First-principles data

r2SCAN gives the point defect Va(In)× in InBaBO3F2 in P-62c, No. 190 (48-atom cell) a net spin moment of the cell of 3 μB and a largest spin moment on one atom of 0.435 μB.
PBEsol gives O substituting for N (next to 3 Si) in Ge3Si3N8 in R3 (1 in 16) a theoretical widest gap near the Fermi level of 2.655 eV and a theoretical gap between filled and empty levels of 0.000 eV.
PBEsol predicts that the point defect Fe(Mo) in 2H-MoS2 (1 in 8) has a theoretical gap between filled and empty levels of 0.037 eV.
PBE predicts that GeS2O6 in P21/c, No. 14 has an energy of formation of -1.2 eV/atom.
PBEsol gives the (010) surface of Li2CuO2 in Immm (7.4 Å film) a density of states within about 0.2 eV of the Fermi level of 0.652 states/eV per atom.
PBE gives Fe2YB2(100) surface in I4/mmm, No. 139 (5.4 Å film) a density of states within about 0.2 eV of the Fermi level of 0.626 states/eV per atom, a spin polarisation near the Fermi level of -28.77 % and a largest spin moment on one atom of 1.735 μB.
PBEsol predicts that NiAs-type CrTe in P63/mmc has an energy of formation of 0.1 eV/atom.
PET-MAD-S 1.6 (machine-learned potential) gives bcc Ra a volume of 76 Å³/atom. Measurements on Ra (Im-3m) find a volume of 68.22 Å³/atom (diffraction).
vdW-DF gives the point defect Te(Sc)× in a sheet of ScGeSbTe4 (28-atom cell, from the pure elements) (remark: doubtful: it includes the strain energy of another functional's geometry) a defect formation energy of 3.4 eV.
PBEsol+D3(BJ) predicts that the point defect Zn(In) (site 1 of 5) in GaIn5P6 in Pm, No. 6 (1 in 10) (remark: doubtful: it includes the strain energy of another functional's geometry) has a substitution energy of 0.6 eV.
PBE predicts that the point defect W(Ta) in TaAlPb2O6 in P4/mmm, No. 123 (1 in 4) has a lattice constant a of 3.986 Å, a lattice constant c of 7.873 Å, a mean distance from the doped site to its 6 nearest neighbours of 1.966 Å and a change in volume per atom of -0.468 %.
PBE gives a (100) film of Ni3Pt2 (about 8 Å thick ({211} on the underlying cubic axes), with Au for the outermost Pt) a net moment of 0.5 μB/atom.